Compound  Space group  Case  Functional  Remark  Result  expt.
orthorhombic YFeO<sub>3</sub>  Pnma  -  TM  -  maximum site-projected spin moment 0.947 μ_B  -
Nb<sub>3</sub>Al<sub>5</sub>  P4/mmm  Fe replacing Al (Fe<sub>Al</sub>) (next to 6 Al and 6 Nb), 1 out of 20  hybrid DFT (HSE06)  doubtful  total spin magnetic moment of the cell 2.402 μ_B  -
triclinic CaGe<sub>2</sub>O<sub>5</sub>  -  -  GW (G0W0@r²SCAN)  -  calculated electronic band gap 5.17 eV  -
Ga₄TeSeS₂  Pm, #6  -  HISS  -  CBM effective mass 0.35 m0  -
Sr<sub>2</sub>AsCl  R-3m  (11-20)-oriented surface, 6.7 Å thick film  hybrid DFT (HSE06)  -  calculated electronic band gap 0.93 eV  -
La<sub>3</sub>Pt<sub>3</sub>Ge  P-1  neutral La monovacancy (V<sub>La</sub>) (7-fold site), 28-atom host supercell  DFT (r2SCAN)  -  mean density of states in a window of roughly ±0.4 eV centred on E<sub>F</sub> 0.650 states/eV per atom  -
LuAlB<sub>2</sub>O<sub>6</sub>  R-3  N replacing O (N<sub>O</sub>), 1 out of 24  DFT-PBEsol  -  ΔE<sub>sub</sub> 5.15 eV  -
Sr2PdSn3  Fmmm  -  DFT (r2SCAN)  -  unit-cell parameter a 9.407 angstrom; lattice parameter b 9.413 angstrom; c 16.29 angstrom  -
HfNiGe  P6<sub>3</sub>mc  (10-10)-oriented surface, 14.0 Å thick film  DFT (r2SCAN)  -  surface formation energy 2.38 J/m^2  -
CeTiGe  I4/mmm  (100)-oriented surface, 8.0 Å thick film  DFT-PBEsol  -  total magnetic moment per atom 0.39 μ_B/atom  -
TiNb<sub>2</sub>Mo<sub>3</sub>  Amm2  (010)-oriented surface, 4.6 Å thick film  r²SCAN+D3(BJ)  -  workfunction 4.48 eV  -
FeCoNiAl  F-43m  -  rMS-RPBEl  -  mean density of states in a window of roughly ±0.4 eV centred on E<sub>F</sub> 0.771 states/eV per atom; electron spin polarization in an energy window around E<sub>F</sub> -59.36 %; maximum site-projected spin moment 2.975 μ_B  -
Ag<sub>2</sub>GeSSe<sub>2</sub>  Cmc2<sub>1</sub>  -  DFT (r2SCAN)  -  unit-cell parameter a 12.29 angstrom; lattice parameter b 7.232 angstrom; c 6.595 angstrom  -
Ni<sub>6</sub>AuIn<sub>4</sub>Bi  P-6m2  Pb replacing In (Pb<sub>In</sub>) (site 2 of 3), 1 out of 12  DFT (r2SCAN)  -  ΔE<sub>sub</sub> 0.46 eV  -
CrCo<sub>2</sub>Zn<sub>2</sub>  I4/mmm  neutral Cr on the Zn site (Cr<sub>Zn</sub>), 25-atom supercell, referenced to the pure elements  r²SCAN+rVV10  doubtful: the cells may be in different spin or electronic states, so their differences needn't come from the stated change  formation energy E<sub>f</sub> 0.44 eV  -
Sr<sub>2</sub>Cu<sub>3</sub>Al<sub>6</sub>  P31m  neutral Al on the Cu site (Al<sub>Cu</sub>), 33-atom supercell, referenced to the pure elements  BEEF-vdW  doubtful: it includes the strain energy of another functional's geometry  formation energy E<sub>f</sub> 0.19 eV  -
Li<sub>2</sub>TlAsSeS<sub>3</sub>  Cm  -  DFT-PBEsol  doubtful  static relative permittivity 13.6  -
anti-ReO3-type Na<sub>3</sub>N  -  -  DFT (r2SCAN)  -  unit-cell parameter a 4.709 angstrom  a = 4.725 Å (293 K, diffraction)
Mg2Rh  P-62m  (10-10) surface, 19.4 Å film  hybrid DFT (HSE06)  -  workfunction 3.70 eV  -
Rh<sub>3</sub>Pt<sub>4</sub>Pd  C2/m  Ag replacing Rh (Ag<sub>Rh</sub>) (next to 8 Pt and 4 Rh), 1 out of 12  DFT (r2SCAN)  -  ΔE<sub>sub</sub> 0.32 eV  -
TaOI<sub>2</sub>  -  2D sheet  DFT-PBEsol  -  CBM depth below vacuum 4.08 eV  -
B2 PdCu  Pm-3m  Ta replacing Cu (Ta<sub>Cu</sub>), 1 out of 16  DFT (r2SCAN)  -  mean density of states in a window of roughly ±0.4 eV centred on E<sub>F</sub> 0.384 states/eV per atom  -
Zn<sub>2</sub>Cu<sub>3</sub>NiSe<sub>8</sub>  Imm2  -  WC  -  calculated electronic band gap 0.00 eV  -
CaAu<sub>2</sub>GaAl  P4/nmm  (100)-oriented surface, 8.6 Å thick film  optPBE-vdW  doubtful  mean density of states in a window of roughly ±0.2 eV centred on E<sub>F</sub> 0.403 states/eV per atom  -